DFT results

monoclinic Pb7O7BBr3 (space group C2/c, #15) by HSE06 hybrid DFT -> a 16.397 Å, lattice parameter b 8.897 Å, c 21.978 Å, lattice parameter β 98.11 °
AgTe (space group Pnma) by AM05 -> a 19.708 Å, lattice parameter b 8.847 Å, c 4.640 Å; vs experiment: a = 20.1, b = 8.882, c = 4.614 Å (diffraction, on the paper's own axes)
orthorhombic Ba2SiO4 by r2SCAN meta-GGA -> a 7.521 Å, lattice parameter b 5.802 Å, c 10.257 Å; vs experiment: a = 7.507, b = 5.811, c = 10.22 Å (powder XRD, on the paper's own axes)
orthorhombic Ag8SiS6 by rev-vdW-DF2 (remark: it relaxed far from the starting structure) -> a 15.044 Å, lattice parameter b 7.428 Å, c 10.534 Å; vs experiment: a = 15.024, b = 7.428, c = 10.533 Å (diffraction, on the paper's own axes)
orthorhombic MgTe2O5 (space group Pbcn, #60) by HSEsol -> a 7.235 Å, lattice parameter b 10.613 Å, c 5.894 Å; vs experiment: a = 7.239, b = 10.658, c = 5.988 Å (295 K, diffraction, on the paper's own axes)
tetragonal CuBaSeF (space group P4/nmm, #129) by B3LYP -> a 4.310 Å, c 9.378 Å; vs experiment: a = 4.239, c = 9.122 Å
wurtz-stannite CdCu2SiS4 by revTPSS -> a 7.627 Å, lattice parameter b 6.426 Å, c 6.245 Å; vs experiment: a = 7.609, b = 6.481, c = 6.249 Å (single crystal, 296 K, single-crystal XRD, on the paper's own axes)
CePt2 (space group Fd-3m) by rev-vdW-DF2 -> a 7.722 Å; vs experiment: a = 7.723 Å (C15 Cu2Mg type)
orthorhombic CsOH (space group Cmc21, #36) by vdW-DF2 -> a 4.476 Å, lattice parameter b 12.009 Å, c 4.592 Å
B2 ZrCo (space group Pm-3m) by AM05 -> a 3.134 Å; vs experiment: a = 3.197 Å (B2)
RbTiO(AsO4) (space group Pna21) by r2SCAN+D3 -> a 13.216 Å, lattice parameter b 6.673 Å, c 10.719 Å; vs experiment: a = 13.26, b = 6.677, c = 10.766 Å (295 K, diffraction, on the paper's own axes)
double perovskite FeNaCs2Cl6 (space group Fm-3m, #225) by r2SCAN+D4 -> a 10.317 Å; vs experiment: a = 10.333 Å (X-ray powder diffraction)